Calculated properties

## rhombohedral intermetallic HfFe$_3$ (R$\bar{3}$m, #166)
DFT (r2SCAN) results
bulk modulus K: 164 GPa

## V2P (Amm2), (010) surface
DFT (r2SCAN) results
E$_{surf}$: 2.28 J m⁻²

## rhombohedral MgBe$_{12}$C$_5$N$_2$ (R$\bar{3}$m, #166)
diffusion Monte Carlo on cohesion (with LDA's fixed nodes) results
DMC cohesive energy: 5.00 eV atom⁻¹

## cubic scandium nickel boride ScNi$_3$B (Pm$\bar{3}$m, #221)
DFT (r2SCAN) results
calculated density: 6.59 g/cm³
energy above the convex hull of competing phases: 114 meV per atom
atomisation energy per atom: 5.24 eV atom⁻¹
density of states at the Fermi energy: 0.73 per eV per atom

## monoclinic potassium thallium scandium sulfide K$_3$TlSc$_2$S$_6$ (021) surface (C2/m, #12)
DFT (r2SCAN) results
E$_{surf}$: 0.42 J m⁻²

## Li2Ba7SrMn2W2Te2O24 (R3m)
r2SCAN+U results
calculated density: 6.53 g/cm³
energy above the convex hull of competing phases: 44 meV per atom

## NiMnO3 (C2/m)
DFT (r2SCAN) results
atomic volume: 9.4 Å^3/atom

## MgTiTe (P3m1)
r2SCAN+rVV10 results
net magnetic moment μ: 0.07 μB/atom

## tetragonal tungsten oxide WO$_3$ (P4mm, #99)
DFT (r2SCAN) results
ΔE$_f$: -2.29 eV atom⁻¹
experiment: WO3 (P21/c): formation enthalpy -2.184 eV/atom

## orthorhombic niobium molybdenum bismuth antimonide Nb$_5$MoBiSb (210) surface (Pmm2, #25)
DFT (r2SCAN) results
E$_{surf}$: 2.05 J m⁻²

## rhombohedral intermetallic MgAg$_4$Bi$_2$ (R$\bar{3}$m, #166)
r2SCAN+rVV10 results
computed E$_g$: 0.00 eV

## tetragonal calcium cobalt carbide CaCoC (P4$_2$/mmc, #131), double counting: fixed, bands: r2scan, kelvin: 600
r2SCAN+DMFT at 600 K with a fixed double counting, paramagnetic results
PM-state E$_{gap}$ (DMFT): 0.0 eV
maximum single-axis long-lived local moment of the paramagnetic phase from DMFT: 0.84 μ_B
maximum instantaneous local moment along a single axis (DMFT): 1.50 μ_B

## monoclinic zinc cobalt manganese oxide Zn$_2$CoMnO$_4$ (Pm, #6)
r2SCAN+U results
stabilisation energy of spiral magnetic order with respect to the lowest-energy collinear order: 7.3 meV per magnetic atom
magnitude of the spin-spiral wave vector q: 334 ° per nm
spin-spiral wavelength λ: 11 Å
spin-spiral turn angle between the closest neighbors that turn, measured from collinear alignment: 70 °

## monoclinic magnesium manganese ruthenium nitride Mg$_2$MnRuN$_4$ (P2/m, #10)
DFT (r2SCAN) results
ΔE$_f$: -0.56 eV atom⁻¹

## C14 Laves phase LuRu$_2$
DFT (r2SCAN) results
shear modulus: 47 GPa
Young's modulus: 130 GPa

## tetragonal sodium vanadium iodide Na$_2$VI$_4$ (I4$_1$/amd, #141)
r2SCAN+U+rVV10 results
calculated density: 4.23 g/cm³
energy above the convex hull of competing phases: 59 meV per atom